DFT results

Q: What does LDA give for PbZrCO (space group P3m1) (remark: doubtful: the gap is so narrow that the bands may be inverted)?
A: The hole mass (harmonic mean over directions) is 1.932 m_e.

Q: What does PBE give for YScTa2O8 (space group P2) (+1.6% uniaxial strain along [010]) (remark: doubtful)?
A: The hole mass (harmonic mean over directions) is 3.040 m_e.

Task: estimate the PBE result for MgZnO2 (space group Pmn2_1) (remark: doubtful).
Answer: hole mass (harmonic mean over directions) 0.914 m_e

Q: What does r2SCAN give for CdSn5S6 (space group Pm) (-0.75% biaxial strain in the (010) plane)?
A: The hole mass (harmonic mean over directions) is 0.308 m_e.

Q: What does r2SCAN give for ScAl2B5As8 (space group Cm)?
A: The hole mass (harmonic mean over directions) is 0.234 m_e.

Q: What does PBEsol give for Ge2Bi2SeTe4 (space group Cm) (+3% biaxial strain in the (001) plane, other dimensions held) (remark: doubtful: the gap is so narrow that the bands may be inverted)?
A: The hole mass (harmonic mean over directions) is 0.168 m_e.

Q: What does PBEsol give for Ba3SeTe2 (space group P-6m2)?
A: The hole mass (harmonic mean over directions) is 0.422 m_e, the shear modulus (Hill average) is 17.13 GPa, the Young's modulus (Hill average) is 43.92 GPa, the elastic constant C11 is 50.42 GPa and the elastic constant C12 is 24.20 GPa.

Task: estimate the rSCAN result for SnGeSi2O8 (space group Cmm2).
Answer: hole mass (harmonic mean over directions) 1.415 m_e

Task: estimate the PBE+D3(BJ) result for Hf3SnS8 (space group P-3m1) (+3% biaxial strain in the (0001) plane).
Answer: hole mass (harmonic mean over directions) 0.674 m_e and mean in-plane stress, positive in tension 4.459 GPa

Task: estimate the r2SCAN result for SrAl2HfO6 (space group R32) (on the lattice of BaAl2HfO6) (remark: doubtful).
Answer: hole mass (harmonic mean over directions) 1.674 m_e

Q: What does PBE give for ScLuAl2O6 (space group Pmma)?
A: The hole mass (harmonic mean over directions) is 1.176 m_e.

Task: estimate the GLLB-SC result for orthorhombic germanium monosulfide (space group Pnma) (+1.2% biaxial strain in the (100) plane).
Answer: hole mass (harmonic mean over directions) 0.528 m_e
Measurements on unstrained GeS (orthorhombic layered, Pnma) find a hole mass of 2.44 m_e (along c, 77 K, ARPES).

Task: estimate the PBE result for HfGeO4 (hafnium germanate) (space group Cmmm) (+2% biaxial strain in the (001) plane).
Answer: hole mass (harmonic mean over directions) 1.785 m_e

Q: What does WC give for a free-standing 2D crystal of WSe2 (tungsten diselenide) (+1% biaxial strain in its plane)?
A: The hole mass (harmonic mean over directions) is 0.411 m_e.

Q: What does PBEsol give for LaSb3O8 (space group Cm)?
A: The hole mass (harmonic mean over directions) is 2.139 m_e.

Q: What does rSCAN give for Tl3AsSe3 (thallium arsenic selenide) (space group R3m) (on the lattice of Tl3AsS3)?
A: The hole mass (harmonic mean over directions) is 0.331 m_e.